Simulation summary

formula & symmetry & system & theory & result & observed \\
\hline
ordered Mg0.25Cd0.75Se0.75Te0.25 & Pmm2 & - & DFT (r2SCAN) & lattice constant a 4.061 Å; b 5.750 Å; unit-cell edge length c 8.157 Å; volumetric mass density 6.329 g/cm^3; mean nearest-neighbor separation 2.817 Å; shortest center-to-vertex distance in the Cd coordination polyhedron 2.831 Å & - \\
SiSe2 & P-3m1 & -2% uniaxial strain along [11-20] & HSE06+D3 & lattice constant a 3.452 Å; unit-cell edge length c 6.273 Å; volumetric mass density 4.832 g/cm^3; mean nearest-neighbor separation 2.425 Å; shortest center-to-vertex distance in the Se coordination polyhedron 2.425 Å; largest Se–ligand distance in the first coordination shell 2.456 Å & unstrained SiSe2 (Ibam): density = 3.65 g/cm³ \\
ordered Ag3Ta0.5Nb0.5S4 & P-4m2 & - & hybrid DFT (HSE06) & lattice constant a 8.669 Å; unit-cell edge length c 6.128 Å; volumetric mass density 4.246 g/cm^3; mean nearest-neighbor separation 2.405 Å & - \\
ordered Cs0.5Rb0.5HCl2 & I422 & - & hybrid DFT (HSE06) & lattice constant a 7.305 Å; unit-cell edge length c 8.800 Å; volumetric mass density 2.561 g/cm^3; mean nearest-neighbor separation 2.050 Å; shortest center-to-vertex distance in the Cl coordination polyhedron 1.551 Å; largest Cl–ligand distance in the first coordination shell 1.551 Å & - \\
PdUSb2 & P4/nmm & biaxial ε∥ = +1%, (001) plane & DFT-PBEsol & lattice constant a 4.347 Å; unit-cell edge length c 9.334 Å; volumetric mass density 11.07 g/cm^3; mean nearest-neighbor separation 2.926 Å; shortest center-to-vertex distance in the Sb coordination polyhedron 2.750 Å; largest Sb–ligand distance in the first coordination shell 3.227 Å & - \\
ordered GeTe0.5Se0.5 & P4/mmm & [110] axis strained uniaxially by -0.5% & r²SCAN+rVV10 & lattice constant a 4.077 Å; unit-cell edge length c 5.782 Å; volumetric mass density 6.080 g/cm^3; mean nearest-neighbor separation 2.876 Å; shortest center-to-vertex distance in the Te coordination polyhedron 2.876 Å; largest Te–ligand distance in the first coordination shell 2.891 Å & - \\
MnK2CsSe4 & I-42m & ferromagnetic alignment & DFT-PBEsol & lattice constant a 8.037 Å; unit-cell edge length c 8.777 Å; volumetric mass density 3.409 g/cm^3; mean nearest-neighbor separation 2.638 Å & - \\
Ag2RuBr6 & R-3 & - & r²SCAN+rVV10 & lattice constant a 6.841 Å; unit-cell edge length c 17.36 Å; volumetric mass density 5.637 g/cm^3; mean nearest-neighbor separation 2.561 Å & - \\
AuCoVNb5 & Pmm2 & - & DFT (r2SCAN) & lattice constant a 5.084 Å; b 5.106 Å; unit-cell edge length c 5.055 Å; volumetric mass density 9.761 g/cm^3; mean nearest-neighbor separation 2.553 Å & - \\
C4O2S4 & P2_1/c & at 1.5 GPa & HSE06+D3 & lattice constant a 3.801 Å; b 10.56 Å; unit-cell edge length c 8.046 Å; volumetric mass density 2.190 g/cm^3; mean nearest-neighbor separation 1.441 Å; shortest center-to-vertex distance in the O coordination polyhedron 1.211 Å & C4O2S4 (P21/c): a = 3.932, b = 10.886, c = 8.3 Å (on the paper's own axes) \\
ordered Ga0.2Al0.8P0.8As0.2 & R3m & - & DFT (r2SCAN) & lattice constant a 3.895 Å; unit-cell edge length c 47.72 Å; volumetric mass density 2.992 g/cm^3; mean nearest-neighbor separation 2.374 Å; shortest center-to-vertex distance in the Ga coordination polyhedron 2.368 Å; largest Ga–ligand distance in the first coordination shell 2.380 Å & - \\
Al7As4Sb3 & R3 & [0001] axis strained uniaxially by +1.6% & hybrid DFT (HSE06) & lattice constant a 10.98 Å; unit-cell edge length c 10.36 Å; volumetric mass density 3.934 g/cm^3; mean nearest-neighbor separation 2.514 Å; shortest center-to-vertex distance in the Sb coordination polyhedron 2.640 Å; largest Sb–ligand distance in the first coordination shell 2.672 Å & - \\
NiPtCo2 & Amm2 & - & DFT-PBEsol & lattice constant a 4.097 Å; b 5.146 Å; unit-cell edge length c 8.857 Å; volumetric mass density 13.22 g/cm^3; mean nearest-neighbor separation 2.484 Å; shortest center-to-vertex distance in the Ni coordination polyhedron 2.481 Å & - \\
Cr2Mo3 & P4/mmm & [001] axis strained uniaxially by +1.2% & DFT (r2SCAN) & lattice constant a 3.026 Å; unit-cell edge length c 15.35 Å; volumetric mass density 9.257 g/cm^3; mean nearest-neighbor separation 2.624 Å; shortest center-to-vertex distance in the Mo coordination polyhedron 2.614 Å; largest Mo–ligand distance in the first coordination shell 3.296 Å & - \\
PbH4 & C2/c & at 1 GPa & HSE06+D3 & lattice constant a 8.778 Å; b 4.357 Å; unit-cell edge length c 8.740 Å; volumetric mass density 4.931 g/cm^3; mean nearest-neighbor separation 1.749 Å; shortest center-to-vertex distance in the Pb coordination polyhedron 1.748 Å & - \\
ordered SnSe0.5Te0.5 & Cm & - & r²SCAN+rVV10 & lattice constant a 11.97 Å; b 4.323 Å; unit-cell edge length c 4.638 Å; volumetric mass density 6.144 g/cm^3; mean nearest-neighbor separation 2.801 Å; interaxial angle β in the conventional cell 91.72 deg & - \\
NiIr & I4_1/amd & - & DFT (r2SCAN) & lattice constant a 3.633 Å; unit-cell edge length c 7.496 Å; volumetric mass density 16.84 g/cm^3; mean nearest-neighbor separation 2.569 Å & - \\
Zr2CoGe2 & C2/m & at 5 GPa & DFT (r2SCAN) & lattice constant a 9.794 Å; b 3.923 Å; unit-cell edge length c 9.534 Å; volumetric mass density 7.899 g/cm^3; mean nearest-neighbor separation 2.480 Å; shortest center-to-vertex distance in the Co coordination polyhedron 2.280 Å & - \\
Y4Sb3S & Pmm2 & biaxial ε∥ = +0.5%, (100) plane & DFT (r2SCAN) & lattice constant a 4.245 Å; b 7.328 Å; unit-cell edge length c 7.419 Å; volumetric mass density 5.418 g/cm^3; mean nearest-neighbor separation 3.039 Å; shortest center-to-vertex distance in the Y coordination polyhedron 3.009 Å & - \\
AlIn2PAs2 & Pm & [001] axis strained uniaxially by +2% & DFT (r2SCAN) & lattice constant a 7.180 Å; b 4.148 Å; unit-cell edge length c 10.43 Å; volumetric mass density 4.676 g/cm^3; mean nearest-neighbor separation 2.514 Å; shortest center-to-vertex distance in the Al coordination polyhedron 2.386 Å & - \\
Al3GaIn3P7 & R3m & - & hybrid DFT (HSE06) & lattice constant a 3.994 Å; unit-cell edge length c 68.66 Å; volumetric mass density 3.738 g/cm^3; mean nearest-neighbor separation 2.409 Å; shortest center-to-vertex distance in the P coordination polyhedron 2.356 Å; largest P–ligand distance in the first coordination shell 2.555 Å & - \\
C6Br4O6Ru2 & C2/m & - & HSE06+D3 & lattice constant a 10.80 Å; b 7.495 Å; unit-cell edge length c 9.443 Å; volumetric mass density 3.133 g/cm^3; mean nearest-neighbor separation 1.536 Å; interaxial angle β in the conventional cell 106.9 deg & - \\
IrPtGeSi & Pm & - & DFT (r2SCAN) & lattice constant a 5.535 Å; b 3.605 Å; unit-cell edge length c 6.135 Å; volumetric mass density 13.24 g/cm^3; mean nearest-neighbor separation 2.438 Å; interaxial angle β in the conventional cell 90.17 deg & - \\
TaCa3O6 & C2/m & biaxial ε∥ = +1.5%, (100) plane & DFT (r2SCAN) & lattice constant a 9.886 Å; b 5.911 Å; unit-cell edge length c 5.795 Å; volumetric mass density 4.746 g/cm^3; mean nearest-neighbor separation 2.094 Å; shortest center-to-vertex distance in the Ca coordination polyhedron 2.318 Å & - \\